Simulation summary

Compound & Space group & Case & Functional & Remark & Result & lab value \\
\hline
Nb3WV2C6 & Pm, No. 6 & neutral Nb vacancy (Vac_{Nb}) (site 1 of 3), 24-atom supercell & HISS & - & density of states within about 0.4 eV of the Fermi level 0.286 states/eV per atom & - \\
SrPd2GaSi & P4/nmm, No. 129 & - & HSE03 & - & computed band gap 0.00 eV & - \\
RbCl2 & I4/mmm, No. 139 & S substituting for Cl (S_{Cl}) (6-fold site), on 1 of 20 sublattice sites & HSE06 & - & computed gap between filled and empty levels 1.288 eV; net spin moment of the cell 1 μB; largest spin moment on one atom 0.412 μB & - \\
MgZnSiO4 & C2/m, No. 12 & neutral antisite Zn on the Mg sublattice (Zn_{Mg}) (site 1 of 2), 28-atom supercell & HSE06 & - & computed widest gap near the Fermi level 4.951 eV; computed gap between filled and empty levels 4.951 eV & - \\
Y2AlGaO6 & P21/c, No. 14 & - & r2SCAN & - & volume 10.6 Å³/atom & - \\
Ta8Nb2C5 & P-1, No. 2 & neutral Ta vacancy (V_{Ta}) (site 2 of 4), 30-atom supercell, elemental reference states & PBEsol & - & formation energy 5.53 eV & - \\
InGaSe3 & Cmc21, No. 36 & isolated sheet, 2L & HSE06+D3(BJ) & - & ionization potential 6.72 eV & - \\
YAu4 & C2/m, No. 12 & Ag substituting for Au (Ag_{Au}), on 1 of 24 sublattice sites & HSE06 & - & substitution energy 0.30 eV & - \\
CaAuBi2 & P4/nmm & - & PET-MAD-S 1.6 (machine-learned potential) & - & volume 27.1 Å³/atom & - \\
MgSn2O3 & Pmm2, No. 25 & - & rVV10 & - & volume 18.4 Å³/atom & - \\
SnGeSSe & P21/m & - & LDA & - & computed smallest direct gap 0.876 eV & - \\
RuRh2Pt & P4mm & (110) surface, 7.6 Å film & LDA & - & density of states within about 0.2 eV of the Fermi level 1.553 states/eV per atom & - \\
CdI2-type silicon disulfide & - & Pb substituting for Si (Pb_{Si}), on 1 of 9 sublattice sites & LDA & doubtful: it includes the strain energy of another functional's geometry & substitution energy 3.06 eV & - \\
TiPdGe & P63mc, No. 186 & (11-20) surface, thickness t = 8.4 Å & HSE06 & doubtful: the average over energy may be far from the value at the Fermi level itself, and can even change the other way & density of states within about 0.2 eV of the Fermi level 0.312 states/eV per atom & - \\
CaIrFeGe2 & I-4m2 & Sc substituting for Ca, 1 in 5 & PBEsol+DMFT & - & largest lasting moment of a d shell in the paramagnet 1.620 μB; largest instantaneous moment of a d shell 2.208 μB & - \\
SrSnF6 & R-3, No. 148 & In substituting for Sn (In_{Sn}), on 1 of 4 sublattice sites & PBEsol & - & net spin moment of the cell 1 μB; largest spin moment on one atom 0.144 μB & - \\
rutile germanium dioxide & - & Te substituting for Ge (Te_{Ge}), on 1 of 8 sublattice sites & r2SCAN & - & lattice constant a 4.505 Å; lattice constant c 2.943 Å; mean distance from the doped site to its 6 nearest neighbours 2.095 Å; change in volume per atom 6.963 % & - \\
Ca3Cu2Al7 & C2/m, No. 12 & (100) surface, thickness t = 9.0 Å & LDA & doubtful: it includes the strain energy of another functional's geometry & surface energy 1.16 J/m2 & - \\
NiTa2S6 & - & sheet & r2SCAN & - & lattice constant a 3.290 Å; lattice constant b 17.71 Å; height between the outermost atoms 3.519 Å & - \\
CoNi3 & Imm2, No. 44 & - & LDA & - & magnetic moment 0.89 μB/atom & CoNi3 (alloy, Fm-3m): saturation moment per atom 0.9625 μB (magnetic induction) \\
HfTiAsP & P63mc, No. 186 & - & AM05 & - & density of states within about 0.4 eV of the Fermi level 0.349 states/eV per atom & - \\
Zr6RhSn & Pm-3, No. 200 & neutral Rh vacancy (V_{Rh}), 32-atom supercell, elemental reference states & SCAN+rVV10 & doubtful: it includes the strain energy of another functional's geometry & formation energy 4.03 eV & - \\
TiSnTe4 & Cmc21, No. 36 & - & r²SCAN+rVV10 & - & formation energy -0.46 eV/atom & - \\
LaGe2NbO8 & I-4, No. 82 & neutral Nb vacancy (V_{Nb}), 60-atom supercell & HSE12 & - & computed widest gap near the Fermi level 2.794 eV; computed gap between filled and empty levels 0.473 eV; net spin moment of the cell 3 μB; largest spin moment on one atom 0.609 μB & - \\
diindium pentatelluride & P1, No. 1 & - & DD-RSH-CAM & - & computed widest gap near the Fermi level 1.285 eV; computed gap between filled and empty levels 1.285 eV & - \\
InGaAl8As8Sb2 & Pm, No. 6 & - & r2SCAN & - & volume 24.6 Å³/atom & - \\
yttrium disilicide & - & slab cut parallel to the (10-11) plane, roughly 8 Å in thickness, outermost Si sites occupied by Sn & r2SCAN & - & work function 4.10 eV & - \\
SrCuBiS3 & P21/m & (010) surface, 7.9 Å film & PBEsol+D3(BJ) & - & ionization potential 4.39 eV & - \\
Nb2Mn3Pt & R-3m & Ni substituting for Pt, 1 in 4 & SevenNet-0 (machine-learned potential) & - & substitution energy 0.62 eV & - \\
Ca4Bi2Sb & I-42d, No. 122 & In substituting for Bi (In_{Bi}), on 1 of 8 sublattice sites & LDA & - & density of states within about 0.4 eV of the Fermi level 0.266 states/eV per atom & - \\
CoPtNi3Al3 & Pm, No. 6 & neutral antisite Al on the Ni sublattice (Al_{Ni}) (site 2 of 3), 24-atom supercell & r2SCAN & - & density of states within about 0.4 eV of the Fermi level 0.499 states/eV per atom & - \\
calcium & - & slab cut parallel to the (0001) plane, roughly 13 Å in thickness, outermost Ca sites occupied by Cd & EV93 & - & density of states within about 0.2 eV of the Fermi level 0.934 states/eV per atom & - \\